GGA-PBEsol gives rhombohedral Lu6MoO12 (space group R-3) a volume of 12.6 Å³ per atom.
SG4 predicts that cubic perovskite SrSnO3 (+1.5% biaxial strain in the (111) plane) has a volume of 13.7 Å³ per atom. In the lab, unstrained SrSnO3 (Pnma) shows a volume of 13.07 Å³/atom (diffraction).
DFT-LDA predicts that demicheleite-(Cl) (BiSCl) (space group Pnma) has a volume of 24.1 Å³ per atom. Experiment gives it a volume of 25.79 Å³/atom (diffraction).
r2SCAN meta-GGA predicts that Cd5Be3S7Te (space group Cm) has a volume of 21.7 Å³ per atom.